First-principles data

CoRu (R-3m, #166) (constrained to the RuIr lattice) was studied in PBE, where its magnetic moment per atom equals 0.85 μ_B/atom.
La2NiVO6 (P4/mmm) was studied in MS2 (remark: doubtful), where its magnetic moment per atom equals 0.30 μ_B/atom.
Within SCAN, SbFeO2F2 (C2/c, #15) is found to have a magnetic moment per atom of 0.00 μ_B/atom.
FeZnCsF6 (Imma, #74) was studied in r2SCAN, where its magnetic moment per atom equals 0.00 μ_B/atom.
CuCl2 (R-3m, #166) was studied in PBE+D4, where its magnetic moment per atom equals 0.33 μ_B/atom.
Ag2NiPd (Pmmm, #47) (-0.8% isotropic strain within the (010) plane) was studied in PBEsol, where its magnetic moment per atom equals 0.11 μ_B/atom.
GaPtMn (P63/mmc, #194) (-0.8% isotropic strain within the (0001) plane) was studied in PBE, where its magnetic moment per atom equals 1.09 μ_B/atom. In experiments on GaPtMn (P63/mmc), the net moment is 1.1 μB/atom (saturated by a field of about 0.5 T along c, from 2 to 50 K, by magnetometry, on a single crystal).
CuNi3 (I4/mmm, #139) was studied in PBE, where its magnetic moment per atom equals 0.39 μ_B/atom.
Within LAK, NbVO4 (Cmmm, #65) (constrained to the TaNbO4 lattice) is found to have a magnetic moment per atom of 0.33 μ_B/atom.
VTiO4 (Pmn21, #31) was studied in r2SCAN+D3(BJ)-ATM, where its magnetic moment per atom equals 0.17 μ_B/atom.
FeSb2 (I4/mcm, #140) (-0.5% axial strain in the [001] direction) was studied in PBEsol, where its magnetic moment per atom equals 0.00 μ_B/atom.
Within PBE, PdCo3 (Imm2, #44) (spin-polarized, FM) is found to have a magnetic moment per atom of 1.41 μ_B/atom.
MnPt2Co2Fe5 (P4/mmm, #123) was studied in PBEsol, where its magnetic moment per atom equals 1.70 μ_B/atom.
Within LDA, V2NbHfO8 (P2/m, #10) is found to have a magnetic moment per atom of 0.24 μ_B/atom.
Within AM05, Mn4Zn3Pd (Im-3m) is found to have a magnetic moment per atom of 0.00 μ_B/atom.
Mn2Na2O3F2 (C2/m, #12) was studied in PBE+U, where its magnetic moment per atom equals 0.89 μ_B/atom.
Within r2SCAN, AlGaMn2 (Pmmm, #47) (ferromagnetic (001) planes stacked antiferromagnetically) is found to have a magnetic moment per atom of 0.00 μ_B/atom.
Within PBEsol, FeLiC2O6 (R32, #155) is found to have a magnetic moment per atom of 0.50 μ_B/atom.
Within PBEsol+U, MnMgOS (Cm, #8) is found to have a magnetic moment per atom of 0.00 μ_B/atom.
Within PBEsol, a sheet of VSnSe4 (+0.8% biaxial strain in its plane) (remark: doubtful) is found to have a magnetic moment per atom of 0.13 μ_B/atom.
Within PW91, an isolated sheet of V2Te3S is found to have a magnetic moment per atom of 0.29 μ_B/atom.
Within PBE, Ni9Pt2Pd (P4/mmm) is found to have a magnetic moment per atom of 0.60 μ_B/atom.
SrSm (R-3m) (on the lattice of CaSm) was studied in PBEsol, where its magnetic moment per atom equals 3.31 μ_B/atom.
Within PBEsol, MnInO3 (P63/mmc, #194) (-1.6% isotropic strain within the (0001) plane) (remark: not the ground state) is found to have a magnetic moment per atom of 0.73 μ_B/atom.